PBEsol gives X1 phase O5SiY2 a theoretical direct gap Eg^dir of 4.93 eV. In the lab, O5SiY2 (C2/c) shows an optical gap of 6.69 eV (8 K).

HSE06 gives INTh in No. 129 a theoretical direct gap Eg^dir of 3.76 eV.

HSE06 gives Cu2S4SiZn in No. 62 a theoretical direct gap Eg^dir of 2.58 eV. Measurements on Cu2S4SiZn (wurtz-stannite, Pmn21) find a smallest direct gap of 3.32 eV (300 K).

r2SCAN predicts that calcium scandium sulfide (CaSc2S4) in No. 227 has a theoretical direct gap Eg^dir of 2.32 eV.

HSE06 gives GeO in No. 29 a theoretical direct gap Eg^dir of 2.74 eV.

HSE06 predicts that RaBe2O3 in R3 has a theoretical direct gap Eg^dir of 4.85 eV.

HSE06 gives Be2O7Si2Sr in No. 31 a theoretical direct gap Eg^dir of 7.73 eV.

r2SCAN predicts that monoclinic LaO4Ta has a theoretical direct gap Eg^dir of 4.08 eV.

r2SCAN predicts that B3 BeS has a theoretical direct gap Eg^dir of 6.21 eV.

HSE06 gives 1T-S2Zr a theoretical direct gap Eg^dir of 2.36 eV.

HSE06 gives cesium yttrium zinc selenide (CsYZn2Se4) in No. 12 a theoretical direct gap Eg^dir of 3.18 eV.

r2SCAN gives sodium aluminum fluoride (NaAl2F7) in No. 74 a theoretical direct gap Eg^dir of 8.09 eV.